1. C40 NbSi2, scandium substitutional on niobium (Sc_Nb), with 11.1% scandium: r2SCAN unit cell dimension a 4.806 Å, c 6.615 Å, average distance from the impurity site to the 10 nearest atoms 2.740 Å, change in average atomic volume 1.094 %
2. YZrCo2 in P4/mmm: r2SCAN (remark: doubtful) ⟨v_F⟩ 5.378 10⁵ m/s
3. orthorhombic HfTi5CuTe2 in Amm2: r2SCAN formation energy per atom -0.39 eV/atom
4. orthorhombic MnFe3Co2Ni4 in Pmm2: r2SCAN (remark: doubtful) bulk modulus B 182 GPa
5. Mo2Se3Te in P2/m, sheet, 2 layers: HSE06+D3 computed E_g (direct) 1.799 eV [experiment: Mo2Se3Te (alloy, P63/mmc): optical gap = 1.42 eV (1 layer, photoluminescence peak)]
6. CrMnIrSi, (110) film, about 8 Å thick, with V for the outermost Cr: PBEsol (remark: doubtful) average nearest-neighbor distance 2.477 Å, vertical distance between the top and bottom atoms 6.411 Å, d_NN between a substituted site and the rest of the film 2.484 Å
7. orthorhombic MoW2Pt6Cu3 in Cmmm: PET-OMat-S (machine-learned potential) V/N 14.7 A^3/atom
8. hexagonal WMoIr3Co3 in P-6m2, neutral iridium-site vacancy (V_Ir), 24-atom simulation cell, with respect to the elemental phases: HSE06 (remark: doubtful: it includes the strain energy of another functional's geometry) formation enthalpy 3.48 eV
9. Sr3Pt in P312, Y substituting for Sr, 1 in 18: r2SCAN substitution energy 0.23 eV
10. monoclinic BaAgInP2 in C2/m, neutral indium-site vacancy (V_In), 30-atom simulation cell: SCAN+rVV10 total spin moment m_s of the cell 0.932 Bohr magnetons, largest single-site spin moment (m_max) 0.176 Bohr magnetons
11. Ta2Re2W3 in Cm: HISS+SOC electronic density of states near the Fermi level (within about 0.4 eV) 0.292 states/eV per atom
12. tetragonal Ti6CuZn in P4/mmm, neutral titanium-site vacancy (V_Ti) (next to 2 Cu, 8 Ti and 2 Zn), 32-atom simulation cell: HISS (remark: doubtful: the average over energy may be far from the value at the Fermi level itself, and can even change the other way) electronic density of states near the Fermi level (within about 0.4 eV) 0.790 states/eV per atom
13. hexagonal Zr5Ga4 in P6_3/mcm, tantalum substitutional on zirconium (Ta_Zr) (14-fold site), sublattice concentration 1/20: PBEsol electronic density of states near the Fermi level (within about 0.4 eV) 0.872 states/eV per atom
14. orthorhombic Hf3ZrMo2Si4 in Amm2: HISS electronic density of states near the Fermi level (within about 0.4 eV) 0.241 states/eV per atom, alloy formation enthalpy from the P4/mbm parent compounds Hf2MoSi2 and Zr2MoSi2 -0.179 meV per atom
15. orthorhombic HfTa3Si2 in Fmm2, neutral hafnium antisite on the tantalum site (Hf_Ta) (next to 4 Hf, 4 Si and 7 Ta), 36-atom simulation cell, with respect to the elemental phases: PET-OMat-S (machine-learned potential) formation enthalpy -0.15 eV
16. tetragonal RhNi4 in I4/mmm: optPBE-vdW magnetization M 0.59 μB/atom
17. triclinic CaNbO4(110) slab in P-1, slab thickness = 11.2 Å: PBEsol E_surf 0.59 J/m²
18. monoclinic ordered W1.5Mo0.5C in P2/m, neutral carbon-site vacancy (V_C) (site 3 of 4), 36-atom simulation cell: mBEEF electronic density of states near the Fermi level (within about 0.4 eV) 0.489 states/eV per atom
19. orthorhombic ordered SnS0.5Se0.5 in Pmc2_1: rev-vdW-DF2 computed E_g (direct) 0.823 eV
20. hexagonal VSn2 in P6_222: PBEsol transverse elastic wave velocity in the polycrystal 2.754 km s⁻¹, elastic Debye temperature θ_D 340.8 K
21. rhombohedral BaNi2As2O8 in R-3, indium substitutional on nickel (In_Ni), sublattice concentration 1/8: HSE06 (remark: doubtful: it includes the strain energy of another functional's geometry) substitution energy 2.74 eV
22. monoclinic RbTi5Se8 in C2/m: r2SCAN electronic density of states near the Fermi level (within about 0.4 eV) 0.658 states/eV per atom
23. tetragonal Ti8N4O in P-4m2, neutral titanium-site vacancy (V_Ti) (next to 3 N), 26-atom simulation cell, with respect to the elemental phases: PBEsol formation enthalpy 3.31 eV
24. monoclinic CsHF in C2/m, barium substitutional on cesium (Ba_Cs), sublattice concentration 1/8: HSE06 computed maximum gap around the Fermi energy 5.766 eV, computed electronic gap between occupied and empty levels 0.000 eV
25. filled skutterudite SrRu4Sb12, bismuth substitutional on antimony (Bi_Sb), sublattice concentration 1/24: r2SCAN+D3(BJ)-ATM substitution energy 0.47 eV
26. tetragonal Ti5Zn4Al(110) slab in P4/mmm, slab thickness = 7.9 Å: HSE06 electronic density of states near the Fermi level (within about 0.2 eV) 0.391 states/eV per atom, degree of spin polarisation around E_F 0.74 %, largest single-site spin moment (m_max) 1.438 Bohr magnetons
27. tetragonal TiAl2 in I4_1/amd, zinc substitutional on titanium (Zn_Ti), sublattice concentration 1/8: OFR2 electronic density of states near the Fermi level (within about 0.4 eV) 0.453 states/eV per atom
28. rhombohedral FrPbF3 in R3c, gallium substitutional on lead (Ga_Pb), sublattice concentration 1/6: r2SCAN+rVV10 computed maximum gap around the Fermi energy 3.024 eV, computed electronic gap between occupied and empty levels 0.148 eV
29. ScHf2Zn9 in C2/m, Cd substituting for Zn (site 2 of 3), 1 in 27: r2SCAN substitution energy 0.51 eV
30. monoclinic Sr2HfPtO6 in C2/m, neutral oxygen-site vacancy (V_O) (5-fold site), 30-atom simulation cell, with respect to the elemental phases: r2SCAN formation enthalpy 3.11 eV
31. Sn2PtSe4S2 in C2/m: vdW-DF-cx (remark: doubtful: it includes the strain energy of another functional's geometry) formation energy per atom -0.41 eV/atom
32. AlB2-type MgB2 in P6/mmm, Cu substituting for Mg, 4.17% Cu: HSE12 (remark: doubtful: the k-mesh, or the interpolation on it, may be too coarse) electronic density of states near the Fermi level (within about 0.4 eV) 0.162 states/eV per atom